First-principles data

Q: What does HSE06 give for NbInPb (Cmcm)?
A: The average volume per atom is 22 Å³ per atom.

Q: What does HISS give for ZnMg$_3$O$_2$S$_2$ (#25)?
A: The average volume per atom is 14 Å³ per atom.

Task: estimate the PBEsol result for BiMgRb (#129).
Answer: average volume per atom 35 Å³ per atom

Task: estimate the PBEsol result for AgCu$_5$Si (#123).
Answer: average volume per atom 13 Å³ per atom

When FeCo (Pm-3m) is measured, the volume is 11.66 Å³/atom (diffraction).
Task: estimate the PBEsol result for L10 FeCo (#123).
Answer: average volume per atom 10 Å³ per atom

Task: estimate the OFR2 result for Al$_3$Ru$_2$ (#139).
Answer: average volume per atom 13 Å³ per atom

Q: What does HSE06 give for CuAuTa (#187)?
A: The average volume per atom is 15 Å³ per atom.

Task: estimate the PBEsol result for HfGe (P21/m).
Answer: average volume per atom 18 Å³ per atom

Q: What does SevenNet-0 (machine-learned potential) give for Co2AlSi (P4/mmm)?
A: The average volume per atom is 11 Å³ per atom.

Task: estimate the SOGGA result for Ga2Al (P4/mmm).
Answer: average volume per atom 17 Å³ per atom

Experimentally, ZnSc (Pm-3m) has a volume of 18.80 Å³/atom (diffraction).
Task: estimate the HISS result for B2 ZnSc (#221).
Answer: average volume per atom 19 Å³ per atom

Task: estimate the r²SCAN result for Sc$_8$Si$_3$C$_3$ (#5).
Answer: average volume per atom 17 Å³ per atom

Task: estimate the r²SCAN result for Mg2Sc2Au3Zn (P-4m2).
Answer: average volume per atom 18 Å³ per atom

Task: estimate the rSCAN result for Sc$_2$SbTe (#187).
Answer: average volume per atom 26 Å³ per atom

Q: What does HSE06 give for GaSn$_2$CuO$_4$ (#12) (uniaxial [001] strain of +3%)?
A: The average volume per atom is 15 Å³ per atom.

Task: estimate the HSE06 result for Al$_4$Ru$_5$Ta (#123).
Answer: average volume per atom 14 Å³ per atom

Task: estimate the PET-OMat-S (machine-learned potential) result for In$_3$GaAsBi$_3$ (#160).
Answer: average volume per atom 36 Å³ per atom

Q: What does r²SCAN give for MgZnSi2N4 (I-4)?
A: The average volume per atom is 10 Å³ per atom.

Task: estimate the TM result for ordered Ge$_{0.75}$Si$_{0.25}$ (#156).
Answer: average volume per atom 22 Å³ per atom

Q: What does PET-OMAD-S (machine-learned potential) give for MgCdSSe (P3m1) (-1% biaxial strain in the (0001) plane)?
A: The average volume per atom is 25 Å³ per atom.

Q: What does GFN1-xTB (tight binding) give for AlB$_3$N$_4$ (#215) (external pressure of 8 GPa)?
A: The average volume per atom is 7 Å³ per atom.

Q: What does rMS-RPBEl give for AlNi$_2$ (#36)?
A: The average volume per atom is 12 Å³ per atom.

Measurements on CdSe (P63mc) find a volume of 28.05 Å³/atom (diffraction).
Q: What does SOGGA give for zinc-blende CdSe (#216)?
A: The average volume per atom is 28 Å³ per atom.

Task: estimate the PET-OMAD-S (machine-learned potential) result for GaAl5PAs5 (P3m1) (-2.4% biaxial strain in the (0001) plane).
Answer: average volume per atom 22 Å³ per atom